HSE06 predicts that RbNa2AuO2(100) surface (space group Pnnm) (thickness t = 11.2 Å) has a computed smallest direct gap of 2.383 eV.
PBEsol predicts that TiNb2Ru3(110) surface (space group P4/mmm) (thickness t = 6.4 Å) has a surface energy of 2.55 J/m².
MACE-MPA-0 (machine-learned potential) gives Y3LuN2Bi2 (space group Imma) a formation energy of -1.28 eV per atom.
r²SCAN+SOC predicts that the (11-20) surface of Ta2NbWC3 (space group R3m) (4.6 Å film) has a density of states within about 0.2 eV of the Fermi level of 0.403 states/eV per atom.
SOGGA gives substitutional Y on the Ba site (Y_{Ba}) (site 1 of 2) in BaTiO3 (space group C222_1) (1/6 substitution) (remark: doubtful: it includes the strain energy of another functional's geometry) a substitution energy of 0.09 eV.
LDA gives a neutral native O interstitial (O_{i}) in Ba3SbO6 (space group R-3) (supercell of 30 atoms) a density of states within about 0.4 eV of the Fermi level of 0.536 states/eV per atom.
PBEsol gives Y5Bi4S (space group I4/m) a density of states within about 0.2 eV of the Fermi level of 0.261 states/eV per atom.
PBEsol gives the (100) surface of Fr2MoOCl5 (space group I4mm) (14.5 Å film) an ionization potential of 5.26 eV.
BEEF-vdW predicts that substitutional Fe on the Al site (Fe_{Al}) (site 3 of 5) in InAl5N4P2 (space group Cm) (1/15 substitution) (remark: doubtful: it includes the strain energy of another functional's geometry) has a substitution energy of 2.06 eV.
PBEsol gives NbCo6Al5(010) surface (space group Cmmm) (thickness t = 6.1 Å) a work function of 4.96 eV.
PET-OMat-S+D3(BJ) (machine-learned potential) gives Bi6Se2S4Te3 (space group Cm) a formation energy of -0.32 eV per atom.
HSEsol gives substitutional Ag on the Mn site (Ag_{Mn}) in orthorhombic MnAl6 (1/6 substitution) a density of states within about 0.4 eV of the Fermi level of 0.233 states/eV per atom.
HISS gives the (010) surface of MgCdSSe (space group Cm) (8.3 Å film) (remark: doubtful: it includes the strain energy of another functional's geometry) a surface energy of 0.44 J/m².
r²SCAN gives a neutral Sb vacancy defect (Vac_{Sb}) in LiBaSb (space group P6_3/mmc) (24-atom supercell, referenced to the pure elements) (remark: doubtful: it includes the strain energy of another functional's geometry) a formation energy of 4.29 eV.
HSE06 gives GaAlSe3(11-20) surface (space group R3c) (thickness t = 6.4 Å) (remark: doubtful: the cells may differ in a second way, such as a distortion that only some of them made, so their differences needn't come from the stated change) a computed smallest direct gap of 1.666 eV.
PBEsol predicts that Ga2AlB5N8 (space group Pm) has a computed widest gap near the Fermi level of 3.611 eV and a computed gap between filled and empty levels of 3.611 eV.
GW (G0W0@r²SCAN) gives InAlP2 (space group Cm) a computed widest gap near the Fermi level of 2.143 eV and a computed gap between filled and empty levels of 2.143 eV. In the lab, In0.5Al0.5P (zincblende random alloy, F-43m) shows a smallest direct gap of 2.6 eV (film, low-temperature optical absorption).
LDA gives a (10-10) film of MgSc2B6 (about 14 Å thick ({11-20} on the underlying hexagonal axes)) a computed band gap of 0.00 eV.
r²SCAN+SOC gives a neutral Sc-on-Au antisite (Sc_{Au}) (8-fold site) in Sc4Au3In (space group R-3m) (supercell of 32 atoms) a density of states within about 0.4 eV of the Fermi level of 0.833 states/eV per atom.
r²SCAN gives substitutional Sr on the Mg site (Sr_{Mg}) (4-fold site) in Mg3BN3 (space group P4/mmm) (1/12 substitution) a lattice constant a of 3.180 Å, a lattice constant c of 7.874 Å, a mean distance from the doped site to its 4 nearest neighbours of 2.403 Å and a change in volume per atom of 7.170 %.
r²SCAN+D3(BJ) gives CdCN2(11-20) surface (space group R-3m) (thickness t = 5.3 Å) an electron affinity of 2.57 eV.
BLYP predicts that a (100)-cut slab of SrMgAg5 (approx. thickness 7 Å, Li instead of the outermost Ag) has a work function of 1.87 eV.
PET-OMat-S (machine-learned potential) gives PbSn5Te6 (space group C2/m) a shear modulus (Hill average) of 20.19 GPa, a Young's modulus (Hill average) of 51.36 GPa, a Poisson's ratio (Hill average) of 0.272, a longitudinal speed of sound in a polycrystal of 3.147 km/s, a transverse speed of sound in a polycrystal of 1.761 km/s and an elastic Debye temperature of 181.4 K.
HSE06 gives Cd substituting for In in InGaAl2O6 (space group R-3) (1 in 4) a computed widest gap near the Fermi level of 4.128 eV, a computed gap between filled and empty levels of 0.000 eV, a net spin moment of the cell of 1 μB and a largest spin moment on one atom of 0.128 μB.
HSE06+D3(BJ) predicts that InSbSSe2 (space group P3m1) has a computed smallest direct gap of 0.907 eV and a hole mass (harmonic mean over directions) of 0.514 m_e.
PBEsol+D3(BJ) predicts that a neutral Cu interstitial (Cu_{i}) in CsKMg2Sb2 (space group P4mm) (24-atom supercell, referenced to the pure elements) (remark: doubtful: it includes the strain energy of another functional's geometry) has a formation energy of 2.40 eV.
AM05 gives an isolated sheet of HfTeSe4 an electron affinity of 4.60 eV.
PET-OMat-S (machine-learned potential) predicts that Ag substituting for Cu in CuAlTe2 (space group I-42d) (1 in 8) has a substitution energy of 0.01 eV.
PBEsol predicts that WCo5Pt6 (space group Cmmm) has a formation energy of -0.12 eV per atom.
vdW-DF2 predicts that Ti4Mn16AlGa3 (space group P-43m) has a computed band gap of 0.00 eV.
HSE06 predicts that a neutral Ag vacancy in Ca2YAgSe4 (space group P2/m) (32-atom cell) (remark: doubtful: the k-mesh, or the interpolation on it, may be too coarse) has a computed widest gap near the Fermi level of 1.408 eV.
LDA predicts that substitutional Ge on the Pt site (Ge_{Pt}) in Pt2Sn3 (space group P6_3/mmc) (doped with 25% germanium) has a density of states within about 0.4 eV of the Fermi level of 0.402 states/eV per atom.